Calculated properties

Within r²SCAN, U3Sb4 (I-43d) is found to have a largest atomic magnetic moment of 2.46 μ_B, a saturation magnetization of 0.14 T, a magnitude of the spin polarization at the Fermi level of 5 % and an energy of the lowest non-ferromagnetic order relative to the ferromagnetic state of -25 meV per magnetic atom. As measured, it has an ordered moment of 2.36 μB (Th3P4 type, for U, U5-6 sites, net moment along [001]) and a saturation moment per atom of 0.669 μB (Th3P4 type).
Within r2SCAN+U, FeO (Fddd) is found to have a largest atomic magnetic moment of 3.32 μ_B, a saturation magnetization of 0.00 T and an energy of the lowest non-ferromagnetic order relative to the ferromagnetic state of -80 meV per magnetic atom. In experiments on FeO (Fm-3m), the ordered moment is 4.03 μB (for Fe, for the composition Fe₀.₉₉O, at 8 K, by neutron diffraction, on a powder).
Within r2SCAN+U, CoAsO4 (Pmn21) is found to have a largest atomic magnetic moment of 2.98 μ_B, a saturation magnetization of 0.00 T and an energy of the lowest non-ferromagnetic order relative to the ferromagnetic state of -59 meV per magnetic atom.
Within r²SCAN, Cr3C (Pnma) is found to have a largest atomic magnetic moment of 1.24 μ_B, a saturation magnetization of 0.01 T, a magnitude of the spin polarization at the Fermi level of 15 % and an energy of the lowest non-ferromagnetic order relative to the ferromagnetic state of -9 meV per magnetic atom.
Within r2SCAN+U, Co3SrI8 (P-3m1) is found to have a largest atomic magnetic moment of 2.65 μ_B, a saturation magnetization of 0.00 T and an energy of the lowest non-ferromagnetic order relative to the ferromagnetic state of -1 meV per magnetic atom.
Within r²SCAN, V2MgSe4 (I41/amd) is found to have a largest atomic magnetic moment of 1.87 μ_B, a saturation magnetization of 0.30 T and an energy of the lowest non-ferromagnetic order relative to the ferromagnetic state of 11 meV per magnetic atom.
ordered Rb0.5K0.5FeSe2 (C2) was studied in r²SCAN, where its largest atomic magnetic moment equals 3.35 μ_B and its saturation magnetization equals 0.00 T.
V2As (I4/mmm) was studied in r²SCAN, where its largest atomic magnetic moment equals 1.61 μ_B, its saturation magnetization equals 0.00 T, its magnitude of the spin polarization at the Fermi level equals 0.0 % and its energy of the lowest non-ferromagnetic order relative to the ferromagnetic state equals -36.7 meV per magnetic atom.
Fe4Cl13 (P-1) was studied in r2SCAN+rVV10, where its largest atomic magnetic moment equals 3.94 μ_B and its saturation magnetization equals 0.53 T.
Ga2NiY6 (Immm) was studied in r²SCAN, where its largest atomic magnetic moment equals 0.18 μ_B, its saturation magnetization equals 0.00 T, its magnitude of the spin polarization at the Fermi level equals 0.0 % and its energy of the lowest non-ferromagnetic order relative to the ferromagnetic state equals -2.5 meV per magnetic atom.
IrUSi (Cmcm) was studied in r²SCAN, where its largest atomic magnetic moment equals 2.02 μ_B, its saturation magnetization equals 0.00 T, its magnitude of the spin polarization at the Fermi level equals 0.0 % and its energy of the lowest non-ferromagnetic order relative to the ferromagnetic state equals -58 meV per magnetic atom.
TcReSr2O6 (I4/m) was studied in r²SCAN, where its largest atomic magnetic moment equals 1.42 μ_B and its saturation magnetization equals 0.00 T.
GdZr4C4N (P4/nmm) was studied in r²SCAN (remark: the magnetic order is undecided), where its largest atomic magnetic moment equals 6.88 μ_B, its saturation magnetization equals 0.60 T, its magnitude of the spin polarization at the Fermi level equals 4 % and its energy of the lowest non-ferromagnetic order relative to the ferromagnetic state equals 0.0 meV per magnetic atom.
KFeO2 (Ama2) was studied in r2SCAN+U, where its largest atomic magnetic moment equals 3.65 μ_B, its saturation magnetization equals 0.00 T and its energy of the lowest non-ferromagnetic order relative to the ferromagnetic state equals -357 meV per magnetic atom. Experimentally, KFeO2 (Pbca) has an ordered moment of 3.91 μB (for Fe, neutron powder diffraction).
Within r²SCAN, LiGdS2 (R-3m) is found to have a largest atomic magnetic moment of 6.96 μ_B, a saturation magnetization of 0.00 T and an energy of the lowest non-ferromagnetic order relative to the ferromagnetic state of -2 meV per magnetic atom.
NaTl2WF6 (Fm-3m) was studied in r²SCAN, where its largest atomic magnetic moment equals 1.45 μ_B, its saturation magnetization equals 0.22 T and its energy of the lowest non-ferromagnetic order relative to the ferromagnetic state equals 0.0 meV per magnetic atom.
CrCO3 (C2/m) was studied in r2SCAN+U, where its largest atomic magnetic moment equals 3.04 μ_B, its saturation magnetization equals 0.00 T and its energy of the lowest non-ferromagnetic order relative to the ferromagnetic state equals -14 meV per magnetic atom.
Within PBE, VCs3Cl6 (P21/c) is found to have a largest atomic magnetic moment of 1.71 μ_B and a saturation magnetization of 0.00 T.
CoF4 (C2/c) was studied in r2SCAN+U, where its largest atomic magnetic moment equals 2.26 μ_B and its saturation magnetization equals 0.00 T.
Within r²SCAN, Mn2Bi2Tl3Cl13 (Cm) is found to have a largest atomic magnetic moment of 4.37 μ_B, a saturation magnetization of 0.00 T and an energy of the lowest non-ferromagnetic order relative to the ferromagnetic state of -5 meV per magnetic atom.
Zr3FeB4 (Pmmm) was studied in PBE, where its largest atomic magnetic moment equals 0.77 μ_B, its saturation magnetization equals 0.05 T, its magnitude of the spin polarization at the Fermi level equals 44 % and its energy of the lowest non-ferromagnetic order relative to the ferromagnetic state equals 3 meV per magnetic atom.
VCaSrO4 (P4/nmm) was studied in r2SCAN+U, where its largest atomic magnetic moment equals 0.75 μ_B, its saturation magnetization equals 0.00 T and its energy of the lowest non-ferromagnetic order relative to the ferromagnetic state equals -71 meV per magnetic atom.
Within r²SCAN, Zn2InCr3O8 (C2) is found to have a largest atomic magnetic moment of 2.43 μ_B, a saturation magnetization of 0.00 T and an energy of the lowest non-ferromagnetic order relative to the ferromagnetic state of -22 meV per magnetic atom.
Co2As (P-62m) was studied in r²SCAN (remark: the magnetic order is undecided), where its largest atomic magnetic moment equals 1.46 μ_B, its saturation magnetization equals 0.58 T, its magnitude of the spin polarization at the Fermi level equals 8 % and its energy of the lowest non-ferromagnetic order relative to the ferromagnetic state equals 0.0 meV per magnetic atom.
MnNaIO6 (P312) was studied in r²SCAN, where its largest atomic magnetic moment equals 2.48 μ_B, its saturation magnetization equals 0.00 T and its energy of the lowest non-ferromagnetic order relative to the ferromagnetic state equals -4 meV per magnetic atom.
K2Ni3O8 (P-1) was studied in r2SCAN+U, where its largest atomic magnetic moment equals 0.94 μ_B, its saturation magnetization equals 0.00 T, its magnitude of the spin polarization at the Fermi level equals 100 % and its energy of the lowest non-ferromagnetic order relative to the ferromagnetic state equals 2 meV per magnetic atom.
VCrCl4 (C2/c) was studied in r2SCAN+U, where its largest atomic magnetic moment equals 3.45 μ_B, its saturation magnetization equals 0.00 T and its energy of the lowest non-ferromagnetic order relative to the ferromagnetic state equals -18 meV per magnetic atom.
LaCaAs (P4/nmm) was studied in r2SCAN+rVV10, where its largest atomic magnetic moment equals 0.29 μ_B, its saturation magnetization equals 0.00 T, its magnitude of the spin polarization at the Fermi level equals 0.0 % and its energy of the lowest non-ferromagnetic order relative to the ferromagnetic state equals -11 meV per magnetic atom.
Within r²SCAN, SrGeOsO5 (C2/c) is found to have a largest atomic magnetic moment of 0.61 μ_B, a saturation magnetization of 0.00 T and an energy of the lowest non-ferromagnetic order relative to the ferromagnetic state of -96.3 meV per magnetic atom.
Within PBE, dhcp Co is found to have a largest atomic magnetic moment of 1.73 μ_B, a saturation magnetization of 1.76 T, a magnitude of the spin polarization at the Fermi level of 65 % and an energy of the lowest non-ferromagnetic order relative to the ferromagnetic state of 103 meV per magnetic atom. When Co (hcp, P63/mmc) is measured, the saturation magnetisation is 1.76 T. When Co (phase not stated) is measured, the ordered moment is 1.71 μB (for Co, spin moment, 3d plus 4s, neutron diffraction).
A15 Nb3Pb (Pm-3n) was studied in r²SCAN, where its largest atomic magnetic moment equals 0.06 μ_B, its saturation magnetization equals 0.05 T and its magnitude of the spin polarization at the Fermi level equals 16 %.
FeB (Cmcm) was studied in r²SCAN, where its largest atomic magnetic moment equals 1.99 μ_B, its saturation magnetization equals 1.39 T, its magnitude of the spin polarization at the Fermi level equals 48 % and its energy of the lowest non-ferromagnetic order relative to the ferromagnetic state equals 40 meV per magnetic atom. When FeB (Pnma) is measured, the ordered moment is 1.1 μB (for Fe, 4 K, magnetisation) and the saturation moment per atom is 0.56 μB (extrapolated to 0 K).